ordered PdSi0.25Ge0.75 in Pm, No. 6 | revPBE | density of states N(E) averaged over approximately E_F ± 0.2 eV: 0.278 states/eV per atom
KPrH2 in P-3m1, No. 164 | PBEsol | density of states N(E) averaged over approximately E_F ± 0.2 eV: 1.940 states/eV per atom | mean carrier speed at the Fermi energy: 0.972 10⁵ m/s | near-E_F spin polarization: 73.74 % | maximum local spin moment: 2.081 μB
NiCu in P4/mmm, No. 123, in the AuCu lattice | MS2 | density of states N(E) averaged over approximately E_F ± 0.2 eV: 0.931 states/eV per atom | mean carrier speed at the Fermi energy: 2.950 10⁵ m/s | near-E_F spin polarization: -67.36 % | maximum local spin moment: 0.884 μB
AlGaAs2 in P-3m1 | PBEsol | density of states N(E) averaged over approximately E_F ± 0.2 eV: 0.442 states/eV per atom
BaSb2 in Cmmm, No. 65 | SCAN | density of states N(E) averaged over approximately E_F ± 0.2 eV: 0.504 states/eV per atom | mean carrier speed at the Fermi energy: 4.914 10⁵ m/s
TiNbO4 in I-4m2, No. 119 | PBE | density of states N(E) averaged over approximately E_F ± 0.2 eV: 0.582 states/eV per atom | near-E_F spin polarization: 72.10 % | maximum local spin moment: 0.356 μB
PbSiGe2 in P-4m2, No. 115, ε = +2.4% along [100], all other strain components zero | r²SCAN (remark: doubtful) | density of states N(E) averaged over approximately E_F ± 0.2 eV: 0.062 states/eV per atom
NiPd in R-3m | r²SCAN | density of states N(E) averaged over approximately E_F ± 0.2 eV: 1.146 states/eV per atom | mean carrier speed at the Fermi energy: 3.235 10⁵ m/s | near-E_F spin polarization: -69.82 % | maximum local spin moment: 0.897 μB
Pt8PI in P-4, No. 81 | optB86b-vdW | density of states N(E) averaged over approximately E_F ± 0.2 eV: 0.444 states/eV per atom
tetragonal CuMnAs in P4/nmm, No. 129 | LDA | density of states N(E) averaged over approximately E_F ± 0.2 eV: 0.328 states/eV per atom | maximum local spin moment: 3.127 μB; vs experiment: CuMnAs (tetragonal Cu2Sb type, P4/nmm): ordered moment = 3.6 μB (film, for Mn, 300 K, neutron diffraction)
Co2Ni2PbGe in P3m1, No. 156, external pressure of 5 GPa | LDA | density of states N(E) averaged over approximately E_F ± 0.2 eV: 0.863 states/eV per atom
NbSSe, nanosheet, under an in-plane biaxial strain of +2% | PBE | density of states N(E) averaged over approximately E_F ± 0.2 eV: 1.000 states/eV per atom | energy difference ΔE with respect to the unstrained lattice: 10.76 meV per atom | mean normal membrane stress (tension positive): 2.393 N/m
TiW in P21/m | LDA (VWN) | density of states N(E) averaged over approximately E_F ± 0.2 eV: 1.207 states/eV per atom | mean carrier speed at the Fermi energy: 3.346 10⁵ m/s
MnCu5 in P2/m, No. 10, uniaxially strained by +2.25% along [001] | PBE | density of states N(E) averaged over approximately E_F ± 0.2 eV: 0.455 states/eV per atom | near-E_F spin polarization: -31.22 % | maximum local spin moment: 3.381 μB | energy difference ΔE with respect to the unstrained lattice: 3.332 meV per atom | uniaxial normal stress (compression negative): 4.119 GPa
Th2SbN2 in I4/mmm, No. 139, (001) biaxial strain, ε_∥ = -3%, ε_⊥ = 0 | r2SCAN+SOC | density of states N(E) averaged over approximately E_F ± 0.2 eV: 0.194 states/eV per atom | energy difference ΔE with respect to the unstrained lattice: 30.92 meV per atom | average in-plane normal stress (+ tensile, − compressive): -7.749 GPa
LuIn3 in Pm-3m, No. 221 | WC | density of states N(E) averaged over approximately E_F ± 0.2 eV: 0.419 states/eV per atom
WReS3Se in P3m1 | rev-vdW-DF2 | density of states N(E) averaged over approximately E_F ± 0.2 eV: 0.560 states/eV per atom | near-E_F spin polarization: 5.56 % | maximum local spin moment: 0.223 μB
B2 ScRu, external pressure of 4 GPa | WC | density of states N(E) averaged over approximately E_F ± 0.2 eV: 0.853 states/eV per atom | mean carrier speed at the Fermi energy: 5.511 10⁵ m/s
Hf2TiMoSi4 in Pmmm, No. 47 | TPSS | density of states N(E) averaged over approximately E_F ± 0.2 eV: 0.586 states/eV per atom
Mo2Ni in Fm-3m, No. 225, external pressure of 3 GPa | revPBE | density of states N(E) averaged over approximately E_F ± 0.2 eV: 1.222 states/eV per atom | mean carrier speed at the Fermi energy: 3.639 10⁵ m/s
rock-salt InN | vdW-DF2 (remark: doubtful) | density of states N(E) averaged over approximately E_F ± 0.2 eV: 0.148 states/eV per atom
Mn6RuPtN2 in P4/mmm, No. 123, -2% isotropic strain within the (110) plane | PBE (remark: doubtful) | density of states N(E) averaged over approximately E_F ± 0.2 eV: 0.719 states/eV per atom | near-E_F spin polarization: 14.49 % | maximum local spin moment: 3.124 μB | energy difference ΔE with respect to the unstrained lattice: 9.253 meV per atom | average in-plane normal stress (+ tensile, − compressive): -6.540 GPa
ZrTiSiGe in Pmmm | PBEsol | density of states N(E) averaged over approximately E_F ± 0.2 eV: 0.525 states/eV per atom | mean carrier speed at the Fermi energy: 3.998 10⁵ m/s
Ru in Im-3m, No. 229 | PBE | density of states N(E) averaged over approximately E_F ± 0.2 eV: 2.026 states/eV per atom | mean carrier speed at the Fermi energy: 3.597 10⁵ m/s
La2CuTiO6 in Fm-3m, No. 225 | PBEsol | density of states N(E) averaged over approximately E_F ± 0.2 eV: 0.224 states/eV per atom | near-E_F spin polarization: -95.06 % | maximum local spin moment: 0.612 μB
LaPtGe in I41md | r²SCAN | density of states N(E) averaged over approximately E_F ± 0.2 eV: 0.564 states/eV per atom
CdGa2As2 in Cmmm, No. 65, external pressure of 2 GPa | PBE+D3(BJ) (remark: doubtful) | density of states N(E) averaged over approximately E_F ± 0.2 eV: 0.395 states/eV per atom
In2NAs in R3m, No. 160, -3% isotropic strain within the (0001) plane | LDA | density of states N(E) averaged over approximately E_F ± 0.2 eV: 0.204 states/eV per atom | energy difference ΔE with respect to the unstrained lattice: 17.63 meV per atom | average in-plane normal stress (+ tensile, − compressive): -4.500 GPa
AsGaSe2Te in R3m | PBE+D3(BJ) | density of states N(E) averaged over approximately E_F ± 0.2 eV: 0.163 states/eV per atom
rock-salt CdTe in Fm-3m | PBE | density of states N(E) averaged over approximately E_F ± 0.2 eV: 0.413 states/eV per atom | mean carrier speed at the Fermi energy: 5.907 10⁵ m/s
FeCo2Ni in P4/mmm, No. 123, in the FePt2Ni lattice | r²SCAN | density of states N(E) averaged over approximately E_F ± 0.2 eV: 0.766 states/eV per atom | near-E_F spin polarization: -70.12 % | maximum local spin moment: 3.226 μB
ordered InSb0.25As0.75 in Cmmm, No. 65 | LDA | density of states N(E) averaged over approximately E_F ± 0.2 eV: 0.593 states/eV per atom